Calculated properties

revPBE predicts that Sc2PCl3 (P4/mmm) (+1.5% uniaxial strain along [110]) has a density of states within about 0.2 eV of the Fermi level of 0.350 states/eV per atom, an energy relative to the unstrained cell of 1.465 meV/atom and a uniaxial stress, positive in tension of 1.377 GPa. CHGNet 0.3.0 (machine-learned potential) predicts that Ga3AlO6 (Cm, No. 8) (uniaxially strained by -1.5% along [001]) has a volume of 10.6 Å³/atom. GGA-PBE gives Mg2SnSiN4 (I-4) (-1.6% uniaxial strain along [001]) a lowest optical phonon at the zone centre (negative if imaginary) of 224.1 cm⁻¹, a mean electronic relative permittivity of 5.285, a long-wavelength refractive index (mean over directions) of 2.299 and a birefringence (extraordinary less ordinary index) of 0.092. GGA-PBE predicts that YPb2TaO6 (Amm2) (+4.5% uniaxial strain along [010]) has a mean electron mass of 0.47 m_e. GGA-PBEsol predicts that MgCdTe2 (P3m1, No. 156) (at 4 gigapascals) has a lowest optical phonon at the zone centre (negative if imaginary) of 20.14 cm⁻¹, a mean electronic relative permittivity of 6.874 and a long-wavelength refractive index (mean over directions) of 2.622. DFT-LDA predicts that marshite (CuI) has a hole mass (harmonic mean over directions) of 0.364 m_e, a shear modulus (Hill average) of 13.83 GPa, a Young's modulus (Hill average) of 38.61 GPa, an elastic constant C11 of 72.27 GPa and an elastic constant C12 of 56.71 GPa. When CuI (F-43m) is measured, the hole mass is 1.4 m_e (γ), the C11 is 45.1 GPa (sphalerite) and the C12 is 30.7 GPa (sphalerite). GFN1-xTB (tight binding) predicts that Ge5Si (P3m1, No. 156) ((0001)-plane biaxial strain: +1%) has a lowest optical phonon at the zone centre (negative if imaginary) of 49.06 cm⁻¹. revPBE+D3(BJ) predicts that Ba2SbI (P4/mmm, No. 123) ((001)-plane biaxial strain: +1.6%) has an energy relative to the unstrained cell of 4.112 meV/atom and a mean in-plane stress, positive in tension of 0.957 GPa. r2SCAN meta-GGA predicts that GeSiCSn (Cm, No. 8) (at 10 gigapascals) has a volume of 16.3 Å³/atom. r2SCAN meta-GGA gives Heusler LiPd2Ge (Fm-3m) a volume of 13.7 Å³/atom. PET-OMat-S (machine-learned potential) predicts that SnPdTe2S2 (P2/m, No. 10) has an energy of formation of -0.20 eV/atom. r2SCAN meta-GGA gives Ga3As2Sb (Imm2, No. 44) ((100)-plane biaxial strain: -3%) a lowest optical phonon at the zone centre (negative if imaginary) of 65.16 cm⁻¹. GGA-PBE gives LiAg7 (Fm-3m, No. 225) a bulk modulus of 80 GPa. GGA-PBEsol gives calcite-type VBO3 ((0001)-plane biaxial strain: +1%) a volume of 8.8 Å³/atom. In experiments on unstrained VBO3 (R-3c), the volume is 8.64 Å³/atom (diffraction). CHGNet 0.3.0 (machine-learned potential) gives c-BP (uniaxially strained by -3% along [110]) an energy relative to the unstrained cell of 1.986 meV/atom and a uniaxial stress, positive in tension of -1.901 GPa. MACE-MPA-0 (machine-learned potential) gives In2GaAlO6 (R3, No. 146) (uniaxial ε_[1-100] = -2.25%, ε_⊥ = 0) an energy relative to the unstrained cell of 5.783 meV/atom and a uniaxial stress, positive in tension of -7.644 GPa. GW (G0W0@LDA) gives HfO2 (P42/nmc) a calculated band gap of 6.51 eV. Experimentally, HfO2 (phase not stated) has a band gap of 5.9 eV. PET-OMat-S (machine-learned potential) gives CdSnO2Se (P4/mmm, No. 123) a bulk modulus of 81 GPa. r2SCAN+D3(BJ) gives W5S6Se4 (Cm, No. 8) ((001)-plane biaxial strain: -0.8%) a volume of 18.8 Å³/atom. PBE+D3(BJ) gives NbSeTe (P-6m2, No. 187) (ordered P-6m2 structure with 5% unlike-atom pairs) (remark: doubtful) a density of states within about 0.4 eV of the Fermi level of 0.784 states/eV per atom. rVV10 predicts that W2MoReS8 (P3m1) has a density of states within about 0.4 eV of the Fermi level of 0.314 states/eV per atom. GGA-PBE gives MnCuZnAl (P4mm, No. 99) (at 8 gigapascals) a calculated band gap of 0.00 eV. LDA (VWN) predicts that CeAu4Si2 (Cmmm) (remark: doubtful) has a density of states within about 0.2 eV of the Fermi level of 1.184 states/eV per atom and a spin polarisation near the Fermi level of 65.28 %. PBE+U gives Cs6Cr2O7 (P2_1/c, No. 14) a lattice constant a of 7.335 Å, a lattice constant b of 9.935 Å, a lattice constant c of 12.37 Å and a β of the conventional cell of 125.4 °. RPBE gives Y2Al3BN6 (P3m1, No. 156) a calculated smallest direct gap of 1.801 eV. PBE+U gives NaMn4O8 (C2/m, No. 12) a largest spin moment on one atom of 3.880 μB. r2SCAN meta-GGA predicts that cubic YH3 has a density of states within about 0.2 eV of the Fermi level of 0.058 states/eV per atom. GGA-PBEsol predicts that rock-salt CsF ((001)-plane biaxial strain: +2%) has a density of 4.668 g/cm³, a mean distance to the nearest neighbour of 2.940 Å, a shortest distance from F to its first shell of neighbours of 2.940 Å, a longest distance from F to its first shell of neighbours of 3.032 Å and a strain normal to the (001) plane of -1.098 %. As measured, unstrained CsF (Fm-3m) has a density of 4.64 g/cm³ (single crystal). GGA-PBE predicts that In5Sb3As2 (I-4m2, No. 119) ((001)-plane biaxial strain: -2.25%) has a mean in-plane stress, positive in tension of -1.427 GPa. PBE+U gives Gd3FeGaS7 (P6_3, No. 173) a lattice constant a of 9.590 Å and a lattice constant c of 6.238 Å. In experiments on it, a = 9.652 Å (powder XRD). GGA-PBEsol gives HgB2TiO6 (R-3, No. 148) ((0001)-plane biaxial strain: -0.75%) a volume of 10.4 Å³/atom. TPSS predicts that TaWSi4 (C2/m, No. 12) (uniaxially strained by +3% along [100]) has a calculated band gap of 0.00 eV.